We ran PBEsol on the (010) facet of Ti4TaRu (C2/m) (d_slab = 8.9 Å) and found that its surface formation energy is 2.21 J/m^2.

When the (100) surface of MgAuZn2 (I4/mmm) (4.0 Å film) is calculated with r2SCAN (remark: doubtful), the electronic density of states near the Fermi level (within about 0.2 eV) is 0.324 states/eV per atom.

When the (11-20) facet of hexagonal FeNiGe (d_slab = 8.0 Å) is calculated with PBEsol+DMFT (remark: not the ground state), the largest screened d-shell local moment in the paramagnetic phase is 2.285 μB and the highest instantaneous on-site magnetic moment of the d electrons is 2.576 μB.

We ran r2SCAN+D3(BJ)-ATM on a sheet of Pd3V2S8 (P-3m1) (3 layers) and found that its CBM depth below vacuum is 5.50 eV.

When Sr6TiMnSn2O14 (Amm2) is calculated with r2SCAN+rVV10 (remark: doubtful: it includes the strain energy of another functional's geometry), the ΔE_mix vs. I4mm Sr3MnSnO7 and I4mm Sr3TiSnO7 is -7.563 meV atom⁻¹.

When the (110) facet of Hf2Nb2Zn (I4/mmm) (d_slab = 4.7 Å) is calculated with vdW-DF2, the work function is 3.95 eV.

We ran revPBE0 on Ca2MgHg3O6 (C2/m) and found that its incompressibility is 75 GPa.

When the (010) facet of SrAu2SnS4 (I222) (d_slab = 15.2 Å) is calculated with HSE06, the IP is 6.01 eV.

We ran PET-OMat-S (machine-learned potential) on Zr4Ag (I4/mmm) and found that its formation energy from the elements is -0.05 eV per atom.

When a neutral missing nickel atom (6-fold site) in CuCo3Ni2S8 (R3m) (28-site supercell, all Δμ = 0 relative to the elemental phases) is calculated with r2SCAN, the formation energy E_f is 3.09 eV.

When HRhS2 (Pmn21) is calculated with TPSS (remark: doubtful: it includes the strain energy of another functional's geometry), the formation energy from the elements is -0.27 eV per atom.

We ran r2SCAN on Mg2FeGa3 (P63/mmc) and found that its length of lattice vector a is 5.250 Å and its c lattice constant is 8.222 Å.

When undoped MgGeP2 (sphalerite, F-43m) is measured, the band gap is 2.0 eV. When selenium incorporated on the germanium sublattice in MgGeP2 (magnesium germanium diphosphide) (I-42d) (25% Se doping) is calculated with HSE06, the computed max. energy gap near EF is 0.494 eV and the computed HOMO-LUMO gap is 0.494 eV.

When As substituting for S (site 1 of 2) in PbSnSSe (Cm) (1 in 9) is calculated with HSE06, the computed HOMO-LUMO gap is 0.000 eV.

When the (100) facet of UIr2Ge2 (P4/nmm) (d_slab = 8.3 Å) is calculated with r2SCAN (remark: not the ground state; doubtful), the work function is 4.35 eV.

Measurements on bulk GaP0.5As0.5 (alloy, F-43m) find a band gap of 2.0 eV (300 K). When the (110) facet of ordered GaP0.5As0.5 (Pca21) (d_slab = 9.6 Å) is calculated with HSE06, the computed energy band gap is 1.17 eV.

We ran HSE06 on the (010) surface of Rb2P2MnS6 (P21/c) (12.2 Å film) and found that its maximum atom-resolved spin moment is 4.583 μB.

When the (010) surface of Y7Pt2Se2 (Imm2) (22.6 Å film) is calculated with PBEsol, the electronic density of states near the Fermi level (within about 0.2 eV) is 0.938 states/eV per atom.

When the (100) facet of CaRhGeSi2 (I4mm) (d_slab = 6.2 Å) is calculated with PET-OMAD-S (machine-learned potential), the surface formation energy is 1.02 J/m^2.

When bulk SiC (6H) is measured, the band gap is 3.0 eV (approximate value). We ran rVV10 on a two-dimensional crystal of SiC (carborundum) (R3m) (3-layer) and found that its computed energy band gap is 1.64 eV.

We ran HSE06 on sodium incorporated on the strontium sublattice (site 1 of 2) in Sr2CuGa (R3m) (1 in every 14 substituted) and found that its electronic density of states near the Fermi level (within about 0.4 eV) is 0.611 states/eV per atom.

When nickel incorporated on the gallium sublattice in full-Heusler Co2MnGa (25% Ni doping) is calculated with r2SCAN, the electronic density of states near the Fermi level (within about 0.4 eV) is 0.836 states/eV per atom, the spin polarisation near the Fermi level is -21.47 %, the M_tot per cell is 22.23 μB and the maximum atom-resolved spin moment is 3.150 μB.

When NaLi2Ca6N3Se3 (C2/m) is calculated with PET-OMAD-S (machine-learned potential), the cell volume per atom is 18.6 Å^3/atom.

We ran r2SCAN on a neutral cadmium-on-magnesium antisite defect (site 3 of 3) in Mg3Cd2HgTe6 (P3m1) (periodic cell with 48 atoms) and found that its average outward relaxation of the first-neighbor shell around the defect is 0.037 Å and its max. displacement of host atoms is 0.038 Å.